First-principles data

Compound & Space group & System & experiment & Functional & Remark & Result \\
\hline
orthorhombic GdNi$_{8}$P$_{5}$ & #59 & - & - & PBE+U & - & maximum spin magnetic moment on a single atom 6.910 Bohr magnetons \\
hexagonal tungsten disulfide & #194 & uniaxial strain ∥ [11$\bar{2}$0]: +2% & - & PBE+D3(BJ) & - & ε$_{s}$ 11.8 \\
monoclinic CoCu & #8 & - & - & PET-OMat-S (machine-learned potential) & - & modulus of rigidity (Hill average) 67.14 GPa; Hill Young's modulus E$_{H}$ 177.5 GPa; Poisson's ratio from the Hill-averaged bulk and shear moduli 0.322; polycrystalline longitudinal sound velocity 5.343 km s⁻¹; v$_{t}$ (polycrystal) 2.738 km s⁻¹; Debye temperature Θ$_{D}$ from the average sound velocity 406.2 K \\
WVS2Se2 & P3m1 & - & - & optB88-vdW & - & N(E) within ~0.4 eV of E$_{F}$ 0.302 states/eV per atom; spin polarization near the Fermi level -22.72 %; maximum spin magnetic moment on a single atom 0.866 Bohr magnetons \\
tetragonal In$_{2}$O$_{2}$Te & #139 & - & - & GGA-PBEsol & - & calculated density 7.446 g cm⁻³; mean nearest-neighbour distance 2.412 angstrom; length of lattice vector a 3.844 angstrom; c 11.75 angstrom; average of the 4 shortest interatomic distances from the In site 2.187 angstrom \\
trigonal WMoSe$_{2}$Te$_{2}$ & #156 & 0.5 GPa & - & HSE06@PBE & - & computed E$_{gap}$ 0.95 eV \\
orthorhombic TiIrO$_{4}$ & #65 & shear strain of +3.6% between the [010] and [100] directions & - & RPBE & - & N(E) within ~0.2 eV of E$_{F}$ 0.397 states/eV per atom \\
trigonal SnSi$_{2}$ & #156 & - & - & GGA-PBEsol & - & volume per atom 24.3 Å³ per atom \\
B1 rubidium chloride & - & - & bulk modulus 15.6 GPa (rocksalt, 293 K) & GGA-PBE & - & compression modulus 14 GPa \\
monoclinic Zn$_{2}$SSe & #8 & shear strain of +3.6% between the [001] and [010] directions & - & HSE06@PBE & - & computed E$_{gap}$ 2.72 eV \\
monoclinic Fe$_{5}$Ni$_{2}$ & #12 & (001) in-plane biaxial strain of +2.4%, no out-of-plane cell relaxation & - & GGA-PBE & doubtful & E(ε) − E(0) 16.31 meV atom⁻¹ \\
trigonal Mo$_{2}$Se$_{3}$Te & #156 & - & Mo2Se3Te (alloy, P63/mmc): optical gap 1.42 eV (1 layer, photoluminescence peak) & PBE0 & - & computed E$_{gap}$ 1.73 eV \\
KLaTiO4 & P4/nmm & - & band gap 4.09 eV (powder) & revPBE & - & computed E$_{gap}$ 2.37 eV \\
orthorhombic hafnium germanate & #65 & - & HfGeO4 (I41/a): volume 10.34 Å³/atom (diffraction) & PET-OMAD-S (machine-learned potential) & - & volume per atom 10.9 Å³ per atom \\
orthorhombic Mg$_{3}$PAs & #25 & - & - & PW91 & doubtful & conduction-band effective mass 0.18 mₑ \\
indium monosulfide & - & nanosheet & - & optB88-vdW & without LO-TO splitting & highest Γ-point phonon frequency 285 1/cm \\
tetragonal ScLiC$_{2}$ & #129 & - & - & PET-OMat-S (machine-learned potential) & - & volume per atom 10.8 Å³ per atom \\
tetragonal WNbO$_{4}$ & #113 & - & - & LAK & - & N(E) within ~0.4 eV of E$_{F}$ 0.343 states/eV per atom \\
RuNi3Si4 & R3 & - & - & r²SCAN & - & volume per atom 11.6 Å³ per atom \\
YIn3N4 & C2/m & - & - & GGA-PBEsol & - & computed E$_{gap}$ 0.59 eV \\
Nb2S5 & I4/mmm & - & - & SevenNet-l3i5 (machine-learned potential) & - & volume per atom 35.4 Å³ per atom \\
hexagonal ScCd$_{2}$ & #191 & 3 GPa & - & vdW-DF-cx & - & N(E) within ~0.2 eV of E$_{F}$ 0.699 states/eV per atom; average Fermi velocity 5.004 10⁵ m/s \\
tetragonal Mn$_{2}$AuZn & #123 & uniaxial strain ∥ [001]: -1.5% & - & GGA-PBE & - & length of lattice vector a 3.252 angstrom; c 5.725 angstrom; calculated density 10.21 g cm⁻³; mean nearest-neighbour distance 2.692 angstrom; shortest Mn nearest-neighbour distance 2.675 angstrom; longest Mn–X distance (X = first-shell neighbor) 3.252 angstrom \\
Mo4AlC3 & P63/mmc & +1.5% uniaxial strain along [11-20] & - & PET-OMAD-S (machine-learned potential) & - & volume per atom 11.8 Å³ per atom \\